DFT results

[HSE06@PBE] willemite-II Si₃N₄, (001) biaxial strain, ε = +1%: computed smallest direct gap = 5.708 eV [lab value: unstrained Si3N4 (Fd-3m): band gap 5.05 eV]
[GGA-PBEsol] Al3 O4 (Imma, No. 74): density of states within about 0.4 eV of the Fermi level = 0.176 states/eV per atom
[r2SCAN meta-GGA] CaSnGe2 (P4/mmm): density = 5.671 g/cm³, mean distance to the nearest neighbour = 3.127 Å, lattice constant a = 4.561 Å, lattice constant c = 4.280 Å, mean distance from the Ge site to its 12 nearest neighbours = 3.160 Å
[PET-OMAD-S (machine-learned potential)] PbZr3O4F6 (Fm-3m), at 4 GPa (remark: without LO-TO splitting): highest zone-center phonon frequency = 657 cm⁻¹
[GGA-PBE] Mn3 O6 Ti1 (R3, No. 146): mean electron effective mass = 3.52 electron masses
[GGA-PBE] Cd1 O2 Sn1 (P4/mmm, No. 123): formation energy = -0.91 eV per atom
[PBE+D3(BJ)] Re1 S3 Se1 W1 (P3m1, No. 156): density = 8.384 g/cm³, mean distance to the nearest neighbour = 2.422 Å, lattice constant a = 3.216 Å, lattice constant c = 12.05 Å, mean distance from the W site to its 6 nearest neighbours = 2.473 Å
[LAK] MgSnSb2 (Ima2): density of states within about 0.2 eV of the Fermi level = 0.438 states/eV per atom
[rev-vdW-DF2] HfPtS4 (P2/m) (remark: doubtful: it includes the strain energy of another functional's geometry): formation energy = -1.09 eV per atom
[rev-vdW-DF2] O4 Pb1 Zn3 (R3m, No. 160): mean electron effective mass = 0.17 electron masses
[GGA-PBE] B1 Li1 O4 Si1 (I4̄, No. 82): formation energy = -2.59 eV per atom
[HSE06+SOC] cubic BaF2 (Fm-3m): computed smallest direct gap = 8.633 eV [lab value: smallest direct gap 11.0 eV (far-UV reflectance)]